{"formula": "AlInN2", "sg": "Cm", "case": "-0.75% equibiaxial strain in (001)", "xc": "r²SCAN", "minimum optical phonon frequency ω_min at the Γ point (imaginary modes negative) [cm-1]": 95.28, "average electronic part of the relative permittivity": 5.540, "directionally averaged long-wavelength refractive index": 2.354}
{"formula": "CoFe", "sg": "Pm-3m", "xc": "PBEsol", "average Fermi velocity [10⁵ m/s]": 3.319, "spin polarisation in the vicinity of the Fermi level [%]": -64.69, "maximum spin magnetic moment on a single atom [μ_B]": 2.682, "relative energy E_rel (reference: Cmmm structure) [meV/atom]": -41.01, "lab value": "ordered moment 3 μB (CuZn type, for Fe, ordered state)"}
{"formula": "Ta6Mn4Au5", "sg": "Pnnm", "xc": "PBE", "cell length a [Å]": 9.806, "length of lattice vector b [Å]": 9.836, "length of lattice vector c [Å]": 5.207}
{"formula": "Zn2Ge2AsP3", "sg": "C2", "case": "under an applied pressure of 6 GPa", "xc": "r²SCAN", "electron effective mass m* [m₀]": 0.36}
{"formula": "V4SSeTe6", "sg": "P3m1", "xc": "rev-vdW-DF2", "enthalpy of formation [eV atom⁻¹]": -0.43}
{"formula": "Cd4Se3Te", "sg": "P3m1", "case": "+1.2% equibiaxial strain in (0001)", "xc": "PBE", "strain energy E_s [meV/atom]": 1.709, "mean biaxial stress (tension positive) [GPa]": 0.849}
{"formula": "4H-ZnS", "sg": "P63mc", "xc": "SevenNet-l3i5 (machine-learned potential)", "minimum optical phonon frequency ω_min at the Γ point (imaginary modes negative) [cm-1]": 55.33}
{"formula": "scandium monogermanide (ScGe)", "sg": "Cmcm", "xc": "PBE+SOC", "DOS within ~0.2 eV of E_F [states/eV per atom]": 0.519, "average Fermi velocity [10⁵ m/s]": 4.341}
{"formula": "SbSi2TaO8", "sg": "I-4m2", "xc": "PBE", "hole effective mass m_h* harmonically averaged over directions [m₀]": 0.540}
{"formula": "B3 aluminum antimonide", "case": "+1% equibiaxial strain in (001)", "xc": "GW (G0W0 from PBE)", "calculated direct band gap [eV]": 2.004, "lab value": "unstrained AlSb (zincblende, F-43m): smallest direct gap 2.3 eV (0 K, at zone centre)"}
{"formula": "Cs2AuAsI6", "sg": "P4/mmm", "case": "P4/mmm order with 33% unlike pairs", "xc": "PW91", "remark": "doubtful: it includes the strain energy of another functional's geometry", "relative energy E_rel (reference: Fm-3m ordering) [meV/atom]": 11.45}
{"formula": "LiPtGa2", "sg": "Fm-3m", "xc": "SevenNet-l3i5 (machine-learned potential)", "V/N [Å3/atom]": 14.7, "lab value": "volume 13.87 Å³/atom (diffraction)"}
{"formula": "HfGe2TiO8", "sg": "C2/m", "case": "-1% equibiaxial strain in (010)", "xc": "r²SCAN", "longest Ti bond length in the first coordination shell [Å]": 1.995, "out-of-plane strain ε_⊥ for the (010) orientation [%]": 0.651}
{"formula": "Ti5FeSn2", "sg": "Amm2", "case": "under an applied pressure of 15 GPa", "xc": "PBEsol", "DOS within ~0.2 eV of E_F [states/eV per atom]": 0.987, "spin polarisation in the vicinity of the Fermi level [%]": 18.91, "maximum spin magnetic moment on a single atom [μ_B]": 1.115}
{"formula": "InGa3P4", "sg": "R3m", "case": "+2.4% equibiaxial strain in (11-20)", "xc": "PBEsol", "electron effective mass m* [m₀]": 0.08}
{"formula": "palladium silicide (Pd2Si)", "sg": "P6_3/mmc", "case": "under an applied pressure of 10 GPa", "xc": "PBE", "cell length a [Å]": 4.157, "length of lattice vector c [Å]": 5.506, "ρ [g/cc]": 9.711, "mean NN distance [Å]": 2.518, "lab value": "Pd2Si (Fe2P type, P-62m) at ambient pressure: density 9.589 g/cm³ (X-ray density)"}
{"formula": "Al3Cu", "sg": "I4/mmm", "xc": "r²SCAN", "D(E_F) [states/eV per atom]": 0.329, "average Fermi velocity [10⁵ m/s]": 13.14}
{"formula": "V2MoRu", "sg": "Fm-3m", "case": "at 4.5 GPa", "xc": "WC", "remark": "without LO-TO splitting", "maximum zone-center phonon frequency (no LO-TO splitting) [cm-1]": 265}
{"formula": "BaSnTi2O6", "sg": "P4/mmm", "xc": "PBEsol", "remark": "doubtful", "electron effective mass m* [m₀]": 0.60}
{"formula": "Li4CaSe2I2", "sg": "P4/mmm", "xc": "PBE+D3", "V/N [Å3/atom]": 26.0}
{"formula": "Pt4GeSi", "sg": "P-6", "xc": "PBE", "calculated band gap [eV]": 0.00}
{"formula": "PbZn2PBi", "sg": "P4mm", "xc": "PBE", "ρ [g/cc]": 7.229, "mean NN distance [Å]": 2.726, "cell length a [Å]": 4.050, "length of lattice vector c [Å]": 8.094, "average Bi-site bond length (4 nearest neighbors) [Å]": 2.835}
{"formula": "chromium disulfide (CrS2)", "sg": "Fd-3m", "xc": "PET-OMat-S (machine-learned potential)", "V/N [Å3/atom]": 17.9}
{"formula": "GaPb", "sg": "P6_3/mmc", "xc": "PBEsol", "V/N [Å3/atom]": 25.9}
{"formula": "Ga2NP", "sg": "P3m1", "case": "uniaxial [0001] strain of +2.4%", "xc": "PET-MAD-S 1.6 (machine-learned potential)", "remark": "without LO-TO splitting", "maximum zone-center phonon frequency (no LO-TO splitting) [cm-1]": 557}
{"formula": "alpha-quartz silica", "sg": "P3_221", "xc": "BKS (force field)", "remark": "without LO-TO splitting", "maximum zone-center phonon frequency (no LO-TO splitting) [cm-1]": 1228, "lab value": "highest zone-centre phonon 1157 cm⁻¹ (1.5 K, infrared reflectivity fit)"}
{"formula": "Ga4P3As", "sg": "Cm", "case": "uniaxial [010] strain of -3%", "xc": "HSE06@PBE", "calculated direct band gap [eV]": 1.887}
{"formula": "MgZnO2", "sg": "P3m1", "xc": "vdW-DF-cx", "V/N [Å3/atom]": 12.2}
{"formula": "MgZn3Se2Te2", "sg": "P3m1", "xc": "AM05", "calculated band gap [eV]": 0.83}
{"formula": "Sb3In2GaSe6Te3", "case": "2D form", "xc": "PBEsol", "cell length a [Å]": 6.932, "mean NN distance [Å]": 2.774, "thickness between the outermost atoms [Å]": 6.641}
{"formula": "CdZnS2", "sg": "P-4m2", "case": "at 3 GPa", "xc": "PBE", "calculated band gap [eV]": 1.61}
{"formula": "La2GeSiO7", "sg": "Cm", "xc": "WC", "enthalpy of formation [eV atom⁻¹]": -2.99}